compound & space group & case & method & remark & formation energy [eV per atom] & experiment \\
\hline
ZnPb3 & P63/mmc, #194 & - & revPBE & - & 0.11 & - \\
Cs3LuV2O8 & P-3m1, #164 & - & PBE+U & - & -2.73 & - \\
Li2TaNbSe6 & R3, #146 & - & PW91 & - & -0.77 & - \\
AgAuCuSn & P3m1, #156 & - & revTPSS & doubtful: it includes the strain energy of another functional's geometry & 0.10 & - \\
K2LaYTe4 & C2/m & - & PBE & - & -1.47 & - \\
W2Hf2S3Te5 & Pm & - & MACE-MPA-0 (machine-learned potential) & doubtful: it includes the strain energy of another functional's geometry & -0.58 & - \\
Ca2AlNbS6 & R3 & - & PET-OMat-S (machine-learned potential) & - & -1.35 & - \\
Co6ZrSiGe5 & P6mm, #183 & - & PBEsol & - & -0.45 & - \\
CoMnCTe & Pmn21 & - & MACE-MPA-0 (machine-learned potential) & - & 0.20 & - \\
MnSbS3 & C2/m & - & MACE-MPA-0 (machine-learned potential) & doubtful: it includes the strain energy of another functional's geometry & -0.30 & - \\
GaAl2B2N5 & R3m, #160 & R3m-type order, 12% pairs of dissimilar atoms & LDA & doubtful: it includes the strain energy of another functional's geometry & -1.17 & - \\
WReCo2P2 & Pmn21, #31 & - & PBE & - & -0.40 & - \\
Cs4AlNbBr12 & R-3m, #166 & - & SevenNet-l3i5 (machine-learned potential) & - & -1.48 & - \\
ZrGa12 & Fm-3m, #225 & - & RPBE & doubtful: it includes the strain energy of another functional's geometry & 0.29 & - \\
Ba2SnRuO6 & Fm-3m & - & PBE & - & -1.94 & - \\
Zn2HfSnO6 & R3, #146 & - & PBEsol & doubtful: it includes the strain energy of another functional's geometry & -2.17 & - \\
MgCuSn2H6 & Amm2, #38 & - & rev-vdW-DF2 & - & 0.25 & - \\
Fe2Co2Mn & I4mm, #107 & - & PBE & doubtful: it includes the strain energy of another functional's geometry & 0.27 & - \\
ordered Ta0.4Nb0.6N & Immm, #71 & - & PBEsol & - & -1.18 & - \\
TiCu & P-6m2, #187 & - & revPBE & - & 0.11 & TiCu (P4/nmm): formation enthalpy = -0.0995 eV/atom (powder, high-temperature calorimetry) \\
HgTe & P63/mmc & - & optB88-vdW & - & -0.09 & HgTe (cubic, F-43m): formation enthalpy = -32.2 kJ/mol (298 K) \\
Au2In3Sn & R-3m & R-3m order with 25% unlike pairs & r2SCAN & - & -0.25 & - \\
ScCa2TaO6 & Pmm2, #25 & - & MACE-MPA-0 (machine-learned potential) & - & -3.23 & - \\
CaZn3O4 & Cm, #8 & - & SevenNet-l3i5 (machine-learned potential) & - & -1.74 & - \\